Calculated properties

- S4SnZr [No. 15]: r2SCAN+D3(BJ) computed smallest direct gap 1.127 eV
- GaInSe3 [No. 36], ultrathin sheet, 1 monolayer: N12 computed smallest direct gap 1.342 eV
- ITaTe4 [No. 2]: HSE06+D3 computed smallest direct gap 0.840 eV
- O5S2Ti2Y2 [No. 139], (101) facet, 7.4 Å thick film: DFT (r2SCAN) computed smallest direct gap 1.535 eV; vs experiment: bulk O5S2Ti2Y2 (I4/mmm): band gap = 1.9 eV
- As2Ga4NP [No. 121], (100) facet, 13.3 Å thick film: HISS computed smallest direct gap 0.855 eV
- Hf2SSe3 [No. 31], ultrathin sheet, layer count 2: HSE06+D3 computed smallest direct gap 1.361 eV, hole mass (harmonic mean over directions) 0.205 m_e; vs experiment: bulk Hf2SSe3 (alloy, P-3m1): band gap = 1.35 eV (300 K, optical absorption edge)
- In2AlAs3 [C2], (100) surface, 12.6 Å film: HSE12 computed smallest direct gap 1.822 eV
- In8S2Se5Te [No. 6]: HSE06+D3 computed smallest direct gap 1.302 eV
- N2OZr2 [No. 139]: hybrid DFT (HSE06) computed smallest direct gap 3.063 eV
- AsLa5P4 [No. 71]: N12 (remark: doubtful: the gap is so narrow that the bands may be crossed or inverted) computed smallest direct gap 0.255 eV
- Cu3P2Y [No. 164], (11-20) facet, 5.9 Å thick film: hybrid DFT (HSE06) (remark: doubtful) computed smallest direct gap 0.288 eV
- As2GaIn4Sb3 [No. 44], (100) facet, 8.9 Å thick film: HISS computed smallest direct gap 1.392 eV
- As2GeTe4 [No. 166], ultrathin sheet, layer count 2: hybrid DFT (HSE06) computed smallest direct gap 0.710 eV, hole mass (harmonic mean over directions) 0.200 m_e
- O4Sn3Zn [No. 38]: rVV10 computed smallest direct gap 1.441 eV
- As2Cs2In2O [No. 12], (010) facet, 6.5 Å thick film: hybrid DFT (HSE06) computed smallest direct gap 1.522 eV
- Sn4GeS5Se5 [Cm], sheet, 1 layer: r2SCAN+rVV10 computed smallest direct gap 0.957 eV
- InGa3N2As2 [P3m1], (11-20) surface, 9.1 Å film: hybrid DFT (HSE06) computed smallest direct gap 0.574 eV
- Zr3TiS8 [R-3m], sheet, 3 layers: DFT-LDA computed smallest direct gap 0.427 eV
- GaInSSe2 [No. 160]: r2SCAN+rVV10 computed smallest direct gap 0.967 eV
- HfO8SiTi2 [No. 44]: N12-SX computed smallest direct gap 3.525 eV
- Pb3Se2SnTe2 [No. 8], (010) facet, 8.8 Å thick film: DFT (r2SCAN) computed smallest direct gap 1.233 eV
- Na2O4RbSb [No. 121], (100) facet, 5.9 Å thick film: hybrid DFT (HSE06) computed smallest direct gap 4.333 eV
- Mo2RuTe4 [No. 2], (001) facet, 14.1 Å thick film: DFT-LDA computed smallest direct gap 0.294 eV
- Pb3Se4Sn [No. 12], (010) facet, 10.7 Å thick film: TASK computed smallest direct gap 0.578 eV
- CsBF4 [Pnma], (001) surface, 11.5 Å film: HISS computed smallest direct gap 10.36 eV
- F2H3K5 [No. 12]: DFT-LDA computed smallest direct gap 3.725 eV
- Ba2TiS3Se [Immm], (010) surface, 12.2 Å film: HISS computed smallest direct gap 1.336 eV
- SrMg3SnN4 [Cm], (010) surface, 6.9 Å film: hybrid DFT (HSE06) computed smallest direct gap 0.934 eV
- B1 BrK: GW (G0W0@r2SCAN) computed smallest direct gap 6.948 eV, median energy of the optical transitions 11.87 eV; vs experiment: band gap = 7.4 eV
- Al2GaPSb2 [No. 44]: N12-SX computed smallest direct gap 1.433 eV
- Cd2OSe [No. 122], (110) facet, 3.9 Å thick film: DFT-LDA computed smallest direct gap 1.753 eV
- Al3As2GaSb2 [No. 156], (11-20) facet, 6.3 Å thick film: hybrid DFT (HSE06) computed smallest direct gap 1.211 eV